{"formula": "Ca2BiI", "sg": "R-3m", "xc": "r2SCAN+rVV10", "volume [Å³/atom]": 35.1}
{"formula": "Zr₂Pd₂P₃ (zirconium palladium phosphide)", "sg": "#166", "xc": "r²SCAN", "volume [Å³/atom]": 17.3}
{"formula": "Sc₂O₂Se", "sg": "#164", "xc": "r2SCAN+rVV10", "volume [Å³/atom]": 14.2}
{"formula": "RbCu₂Si (rubidium copper silicide)", "sg": "#65", "xc": "r2SCAN+rVV10", "volume [Å³/atom]": 23.1}
{"formula": "Tl₂Cu₂SiS₄", "sg": "#68", "xc": "r2SCAN+rVV10", "volume [Å³/atom]": 20.7}
{"formula": "LaIrGaSn₂ intermetallic", "sg": "#129", "xc": "r²SCAN", "volume [Å³/atom]": 23.4}
{"formula": "PbCu₂O₂ (lead copper oxide)", "sg": "#15", "xc": "r2SCAN+rVV10", "volume [Å³/atom]": 14.6, "expt.": "volume 15.08 Å³/atom (diffraction)"}
{"formula": "Th2Ni3", "sg": "Cmcm", "xc": "GGA-PBE", "volume [Å³/atom]": 19.8}
{"formula": "TlAlSe₂ (thallium aluminum selenide)", "sg": "#12", "xc": "HSE06+D3", "volume [Å³/atom]": 27.8}
{"formula": "enargite-type Cu₃PS₄", "xc": "r²SCAN", "volume [Å³/atom]": 17.1, "expt.": "volume 17.52 Å³/atom (diffraction)"}
{"formula": "ordered LaSb₀.₅P₀.₅", "sg": "#166", "xc": "r2SCAN+rVV10", "volume [Å³/atom]": 31.0}
{"formula": "RaPtSi (radium platinum silicide)", "sg": "#187", "xc": "r²SCAN", "volume [Å³/atom]": 26.8}